DFT results

Pb₂Li₂S₃ [#166], neutral vacant sulfur site (Va_S), under sulfur-rich conditions | r²SCAN+rVV10 | E_f: 2.51 eV
Zn₂₃Y₆ [#225] | RPBE (remark: −2.47 eV on another face) | OH adsorption energy using the revised PBE functional of Hammer, Hansen and Nørskov: -2.20 eV
SrPd2Al [Pnma], (110) surface | r2SCAN | electron work function: 3.30 eV
Ag₂GeTe₂S [#36], (110)-oriented surface | r²SCAN+rVV10 | surface energy per unit area: 0.33 J/m²
AlY₃N₂ [#194] | r2SCAN | bulk modulus B0: 109 GPa
rhombohedral yttrium oxyfluoride | r2SCAN | computed Eg^dir: 5.49 eV; vs experimental value: band gap = 7.2 eV (powder)
orthorhombic lanthanum ferrite [#62], (001)-oriented surface | r2SCAN | surface energy per unit area: 1.20 J/m²
Al₃ScN₄ [#8], interstitial sulfur atom (Sᵢ) | the study of a defect (r²SCAN, against HSE06's band edges) | energy of formation of the defect with the Fermi energy at the gap centre, in the growth limit that favours it: 4.58 eV | energy to form the interstitial from its elemental reservoir at a mid-gap Fermi level: 3.14 eV
AlHf6N3 [P21/m], (20-1) surface | r2SCAN | surface energy per unit area: 1.60 J/m²
Mn₄AgLi₂₃Cl₃₂ [#12] | r²SCAN+U | mean atomic volume: 18.4 A^3/atom
Ba₃Ge₄Ta₆O₂₆ [#189] | r2SCAN | net magnetic moment μ: 0.00 μ_B/atom
samarium niobate (SmNbO₄) [#15] | r2SCAN | bulk modulus B0: 140 GPa
CuCdVO4 [Cmcm] | r2SCAN | theoretical density: 5.53 g/cm3 | E_hull (compound itself excluded from the hull): 27 meV/atom | cohesive energy: 4.77 eV atom⁻¹
TmTe5 [Cmcm] | r²SCAN+rVV10 | mean atomic volume: 35.1 A^3/atom
Sc₂GeO₅ [#15] | HSE06 | computed Eg^dir: 6.11 eV
AcTe [#225], (110)-oriented surface | LDA | surface energy per unit area: 0.77 J/m²